HSE06 gives LaCd3N3 in P63/m a cell volume per atom of 18.4 Å³/atom.
r2SCAN predicts that CdSbSe$_2$I in #160 has a cell volume per atom of 30.0 Å³/atom.
r2SCAN+rVV10 predicts that YAl$_3$C$_3$ in #194 has a cell volume per atom of 12.4 Å³/atom.
r2SCAN predicts that Ni2ZrAl in Fm-3m has a cell volume per atom of 14.1 Å³/atom.
r2SCAN gives Pd$_5$TlSe in #123 a cell volume per atom of 16.9 Å³/atom.
r2SCAN predicts that sodium metavanadate in #6 has a cell volume per atom of 11.7 Å³/atom. When NaVO3 (Cc) is measured, the volume is 13.74 Å³/atom (diffraction).
r2SCAN gives La$_2$B$_3$N$_3$ in #189 a cell volume per atom of 14.2 Å³/atom.
r2SCAN gives PtHgCd in Pmmm a cell volume per atom of 22.0 Å³/atom.
r2SCAN predicts that BaU$_4$O$_{12}$ in #229 has a cell volume per atom of 17.8 Å³/atom.
r2SCAN+rVV10 predicts that ordered SbI$_{1.5}$Cl$_{1.5}$ in #146 has a cell volume per atom of 38.3 Å³/atom.
r2SCAN+rVV10 predicts that CsHBr$_2$ in #140 has a cell volume per atom of 33.4 Å³/atom.
r2SCAN+rVV10 predicts that CsHgCl$_3$ in #25 has a cell volume per atom of 30.1 Å³/atom. When CsHgCl3 (P21/c) is measured, the volume is 31.11 Å³/atom (diffraction).
r2SCAN gives NaGeIO$_6$ in #149 a cell volume per atom of 12.5 Å³/atom.
rev-vdW-DF2 predicts that Hg3SiF6 in P2/m has a cell volume per atom of 17.7 Å³/atom.
r2SCAN+rVV10 gives CsCuO in #74 a cell volume per atom of 29.7 Å³/atom. Experiment gives CsCuO (Ama2) a volume of 25.60 Å³/atom (diffraction).
r2SCAN+rVV10 gives ArAs2 in P63/mmc a cell volume per atom of 29.7 Å³/atom.
r2SCAN predicts that Ti$_4$N$_3$H in #221 has a cell volume per atom of 9.4 Å³/atom.
r2SCAN gives Mg$_3$Pt$_5$ in #65 a cell volume per atom of 15.4 Å³/atom.
r2SCAN gives Ca2Pd2Zn in Immm a cell volume per atom of 21.2 Å³/atom.
r2SCAN predicts that indium oxyiodide in #59 has a cell volume per atom of 25.1 Å³/atom.
r2SCAN predicts that LiZnGa in #63 has a cell volume per atom of 14.9 Å³/atom.
HSE06 predicts that TlCuZrSe$_3$ in #63 has a cell volume per atom of 24.2 Å³/atom.
r2SCAN gives calcium hydride fluoride in #189 a cell volume per atom of 12.4 Å³/atom.
r2SCAN predicts that Ba3CuZnSb3 in P-6 has a cell volume per atom of 33.8 Å³/atom.